Simulation summary

| formula | space group | system | theory | V/N [Å^3/atom] | observed |
|---|---|---|---|---|---|
| Ca3Tl3SeS2Cl3 | Cm, #8 | under uniaxial strain of +1% in the [100] direction | rVV10 | 28.7 | - |
| SrLa | P4/nmm, #129 | - | LDA | 39.7 | - |
| Sr2AuP | R-3m | - | PET-OMAD-S (machine-learned potential) | 30.1 | - |
| TiSeTe | F-43m, #216 | - | r²SCAN | 25.9 | - |
| yttrium hexaboride | Pm-3m, #221 | - | PET-OMat-S (machine-learned potential) | 9.8 | - |
| In2Sc3P5 | C2/m, #12 | - | r²SCAN+D3(BJ) | 19.4 | - |
| ordered PbSe0.75Te0.25 | C2/m, #12 | - | PET-MAD-S 1.6 (machine-learned potential) | 31.0 | - |
| TaNbV2N4 | Pmm2, #25 | - | r²SCAN+SOC | 9.7 | - |
| Pb3MgSe4 | R-3m | - | r²SCAN | 27.2 | - |
| Sb4Al4P3As5 | Cm, #8 | - | MACE-MPA-0 (machine-learned potential) | 26.7 | - |
| germanium(IV) oxide | I-4m2, #119 | - | PET-OMAD-S (machine-learned potential) | 17.2 | GeO2 (P42/mnm): volume = 9.23 Å³/atom (diffraction) |
| α-SnS | Pnma | +2% biaxial strain in the (100) plane | LAK | 29.5 | unstrained SnS (Pnma): volume = 24.19 Å³/atom (diffraction) |